Calculated properties

| Crystal | Space group | Functional | Result | experiment |
|---|---|---|---|---|
| Ca2(O2)Cl2 | C2/m, no. 12 | hybrid DFT (HSE06) | theoretical direct gap E_g^dir 5.26 eV | - |
| Na2Ca3Br6Cl2 | R-3m, no. 166 | hybrid DFT (HSE06) | theoretical direct gap E_g^dir 6.03 eV; theoretical E_gap with SO coupling 5.79 eV | - |
| potassium copper oxide KCuO2 | Pmmm, no. 47 | r2SCAN+U | theoretical direct gap E_g^dir 1.51 eV | - |
| half-Heusler ZrPdGe | F-43m, no. 216 | DFT (r2SCAN) | theoretical direct gap E_g^dir 1.47 eV | - |
| β-cristobalite-type GeO2 | I-42d, no. 122 | hybrid DFT (HSE06) | theoretical direct gap E_g^dir 6.00 eV; theoretical E_gap with SO coupling 5.81 eV; ρ 3.50 g/cm³; formation energy ΔE_cp relative to the most competing phases 10 meV atom⁻¹ | GeO2 (rutile, P42/mnm): band gap 4.68 eV, band gap 4.68 eV (10 K, optical absorption); GeO2 (tetragonal, P42/mnm): density 6.239 g/cm³ (298 K) |
| CdIn2SnAs4 | I-4 | hybrid DFT (HSE06) | theoretical direct gap E_g^dir 0.26 eV | - |
| yttrium scandium oxide Y7ScO12 | C2/c, no. 15 | hybrid DFT (HSE06) | theoretical direct gap E_g^dir 5.54 eV | - |
| LaPSe3 | P21/m, no. 11 | r2SCANh | theoretical direct gap E_g^dir 1.98 eV; theoretical E_gap with SO coupling 1.95 eV; ρ 5.44 g/cm³; formation energy ΔE_cp relative to the most competing phases 47 meV atom⁻¹ | - |